Computed values

[MACE-MPA-0 (machine-learned potential)] GaAl2N3 in P-3m1, +1% uniaxial strain along [11-20]: mean atomic volume = 8.9 Å^3/atom
[PBEsol] AlNiWTi in F4̄3m, No. 216: lowest zone-center optical phonon frequency (negative if imaginary) = 162.6 cm^-1
[r2SCAN] TaP in I41md, -1.2% uniaxial strain along [001]: lattice parameter a = 3.332 Å, c = 11.27 Å, crystal density = 11.25 g cm⁻³, mean nearest-neighbour (NN) spacing = 2.516 Å, shortest P–neighbor distance in the first coordination shell = 2.516 Å, distance from phosphorus to the furthest atom in its first coordination sphere = 2.534 Å [observed: unstrained TaP (I41md): density 11.1 g/cm³; unstrained TaP (body-centered tetragonal, I41md): a = 3.318, c = 11.347 Å]
[r2SCAN] TaZrScO₆ in P4₂nm, No. 102, +1.2% isotropic strain within the (001) plane: lowest zone-center optical phonon frequency (negative if imaginary) = 61.05 cm^-1
[LDA] La2Ru2SiGe in Imma (remark: doubtful: it includes the strain energy of another functional's geometry): formation energy per atom = -0.72 eV atom⁻¹
[r2SCAN] MoNi6Zn in P4/mmm: formation energy per atom = -0.11 eV atom⁻¹
[PBEsol] CuLiLa₂Si₂ in P6̄m2, No. 187: Voigt-Reuss-Hill Poisson ratio ν_VRH = 0.238, longitudinal acoustic velocity (polycrystalline average) = 5.075 km s⁻¹, transverse elastic wave velocity in the polycrystal = 2.974 km s⁻¹, θ_D from elastic constants = 353.6 K
[r2SCAN] orthorhombic zirconium molybdate, [001] axis strained uniaxially by -1% (remark: without LO-TO splitting): highest optical phonon frequency at Γ = 1016 cm^-1
[r2SCAN] La₂O in P4/mmm, No. 123: formation energy per atom = -2.01 eV atom⁻¹
[r2SCAN] PdRuP in F4̄3m, No. 216: bulk modulus = 226 GPa
[LDA] CuAu₂Fe in P4/mmm, No. 123 (remark: doubtful: it includes the strain energy of another functional's geometry): formation energy per atom = 0.11 eV atom⁻¹
[PBEsol] AgBi₂Sc₃Se₈ in R3m, No. 160: single-crystal elastic constant C13 = 46.79 GPa, single-crystal elastic constant C33 = 88.85 GPa, single-crystal elastic constant C44 = 7.58 GPa, Voigt-Reuss-Hill Poisson ratio ν_VRH = 0.401, longitudinal acoustic velocity (polycrystalline average) = 3.530 km s⁻¹, transverse elastic wave velocity in the polycrystal = 1.435 km s⁻¹
[PBEsol] SnCdMg₂S₄ in R3m, No. 160: reciprocal of the direction-averaged inverse hole effective mass = 0.676 m_e, Voigt–Reuss–Hill shear modulus = 37.05 GPa, VRH Young's modulus = 95.34 GPa, single-crystal elastic constant C11 = 119.9 GPa, single-crystal elastic constant C12 = 47.25 GPa
[SevenNet-0 (machine-learned potential)] LaIr2B2N in I4/mmm: Voigt–Reuss–Hill shear modulus = 47.56 GPa, VRH Young's modulus = 134.0 GPa, single-crystal elastic constant C11 = 291.5 GPa, single-crystal elastic constant C12 = 255.3 GPa, single-crystal elastic constant C13 = 195.7 GPa, single-crystal elastic constant C33 = 332.2 GPa
[LC-ωPBE] NaCdSb in P63/mmc: calculated energy gap = 5.03 eV
[r2SCAN] CGe2Si2 in Imm2: mean atomic volume = 16.8 Å^3/atom
[r2SCAN] SnZn₂CaSi in I4̄m2, No. 119: bulk resistivity × MFP, c direction = 127.6 10⁻¹⁶ Ω m²
[PET-MAD-S 1.6 (machine-learned potential)] B₂NP in I4̄2d, No. 122 (remark: without LO-TO splitting): highest optical phonon frequency at Γ = 937 cm^-1
[r2SCAN] ZnRh₂Ta in I4/mmm, No. 139: mean atomic volume = 14.5 Å^3/atom
[PBEsol] ordered Sc₀.₈Ga₀.₂N in Immm, No. 71: reciprocal of the direction-averaged inverse hole effective mass = 0.406 m_e, Voigt–Reuss–Hill shear modulus = 143.7 GPa, VRH Young's modulus = 352.0 GPa, Voigt-Reuss-Hill Poisson ratio ν_VRH = 0.224, longitudinal acoustic velocity (polycrystalline average) = 9.089 km s⁻¹
[r2SCAN] Zn₂NiCoZr₂Sc₂ in I4mm, No. 107: crystal density = 6.331 g cm⁻³, mean nearest-neighbour (NN) spacing = 2.748 Å, lattice parameter a = 4.559 Å, c = 13.14 Å, Co–neighbour distance averaged over the 8 closest atoms = 2.756 Å, Ni–neighbour distance averaged over the 8 closest atoms = 2.753 Å
[HSE06+D3(BJ)] CoAsO₄ in C2/m, No. 12: calculated energy gap = 4.29 eV
[r2SCAN] SnMn₂S₄ in Cmmm, No. 65, strained +2.25% in shear between [010] and [100]: lowest zone-center optical phonon frequency (negative if imaginary) = 74.54 cm^-1
[HSE06] BeZnSi₂Bi₄ in I4̄, No. 82: calculated energy gap = 0.17 eV
[LDA] NbLaBa₂O₆ in R3̄, No. 148: calculated energy gap = 3.10 eV
[r2SCAN+D3(BJ)-ATM] GaTlCl₃F₃ in P1, No. 1: average high-frequency dielectric constant = 3.583, static refractive index n(0) averaged over directions = 1.893
[r2SCAN+D3(BJ)] SbBiTeSe₂ in Cm, No. 8: lattice parameter a = 14.86 Å, cell length b = 4.140 Å, c = 9.891 Å, crystal density = 6.753 g cm⁻³, mean nearest-neighbour (NN) spacing = 2.807 Å, conventional unit-cell parameter β = 94.93 degrees
[r2SCAN] ordered Mg₀.₅Zn₀.₅S₀.₅Se₀.₅ in R3m, No. 160, +3% biaxial strain parallel to (101̄0), zero out-of-plane strain: calculated energy gap = 1.92 eV
[PBEsol] Al₂CaGe₂ in P3̄m1, No. 164, in the YAl₂Ge₂ lattice: lowest zone-center optical phonon frequency (negative if imaginary) = 90.37 cm^-1
[rMGGAC] AgH₄MoNO₄ in I4̄, No. 82: electron effective mass m* = 0.90 m_e
[PET-OMAD-S (machine-learned potential)] copper gallium oxide in I4̄2d, No. 122: mean atomic volume = 11.6 Å^3/atom [observed: CuGaO2 (R-3m): volume 11.32 Å³/atom (diffraction)]
[r2SCANh] ZnMg₂N₂ in C2/m, No. 12: mean atomic volume = 13.2 Å^3/atom